compound & space group & system & measured & theory & remark & result \\
\hline
MgZnO2 & R-3m & -2.25% uniaxial strain along [0001] & - & r²SCAN & - & lowest optical phonon at the zone centre (negative if imaginary) 178.3 cm⁻¹; mean electronic relative permittivity 3.696 \\
Ta₂CS & R3̄m & -2.4% biaxial strain in the (10-10) plane & - & r²SCAN & - & volume 13 Å³ per atom \\
CdSnS3 & R3m & -3% uniaxial strain along [1-100] & - & LDA & - & density of states within about 0.2 eV of the Fermi level 0.271 states/eV per atom; energy relative to the unstrained cell 4.374 meV/atom; uniaxial stress, positive in tension -2.179 GPa \\
ordered PtGe₀.₃₇₅Si₀.₆₂₅ & Pm & +1% biaxial strain in the (001) plane & - & PBEsol & - & longest distance from Ge to its first shell of neighbours 2.971 Å; strain normal to the (001) plane -1.032 % \\
tetragonal germanium dioxide & - & -1% biaxial strain in the (001) plane & unstrained GeO2 (P42/mnm): static permittivity 14.5 (single crystal, in the basal plane, infrared reflectance) & PBE & doubtful & static permittivity 14 \\
WBa₃S₆ & Fm3̄m & at 4.5 GPa & - & PBEsol & - & volume 26 Å³ per atom \\
tetragonal perovskite barium titanate & - & +1% uniaxial strain along [100] & - & rigid-ion Morse (force field) & doubtful & lowest optical phonon at the zone centre (negative if imaginary) 190.5 cm⁻¹ \\
InAgAsCl & P3m1 & +2% biaxial strain in the (0001) plane & - & PET-MAD-S 1.6 (machine-learned potential) & - & energy relative to the unstrained cell 5.265 meV/atom; mean in-plane stress, positive in tension 1.493 GPa \\
Ga₃NPAs & P3m1 & +2.4% biaxial strain in the (11-20) plane & - & PBEsol & - & strain normal to the (11-20) plane -1.779 % \\
Nb₂Na₂O₃Se₃ & R3 & - & - & PBE & - & energy of formation -1.4 eV per atom \\
Sc2AgGeN4 & P-6m2 & - & - & PBEsol & - & energy of formation -0.7 eV per atom \\
ordered K₁.₅Na₀.₅TeO₄ & P3̄m1 & - & - & r²SCAN & - & volume 17 Å³ per atom \\